First-principles data

LDA run on MoCo2 (space group Fd-3m) finished: density of states within about 0.2 eV of the Fermi level = 1.755 states/eV per atom, spin polarisation near the Fermi level = -7.50 %, largest spin moment on one atom = 0.271 μB
PBEsol+SOC run on hexagonal close-packed Pt finished: density of states within about 0.2 eV of the Fermi level = 1.569 states/eV per atom, mean Fermi velocity = 3.622 10⁵ m/s
GGA-PBE run on ordered MnSe0.5Te0.5 (space group P4/mmm) (remark: not the ground state) finished: density of states within about 0.2 eV of the Fermi level = 0.557 states/eV per atom, mean Fermi velocity = 4.514 10⁵ m/s, spin polarisation near the Fermi level = -15.28 %, largest spin moment on one atom = 4.237 μB
MS2 run on B20 MnSi (space group P213) finished: density of states within about 0.2 eV of the Fermi level = 0.326 states/eV per atom, spin polarisation near the Fermi level = -98.53 %, largest spin moment on one atom = 1.064 μB [lab value: ordered moment = 0.4 μB (cubic B20, for Mn, 0 K)]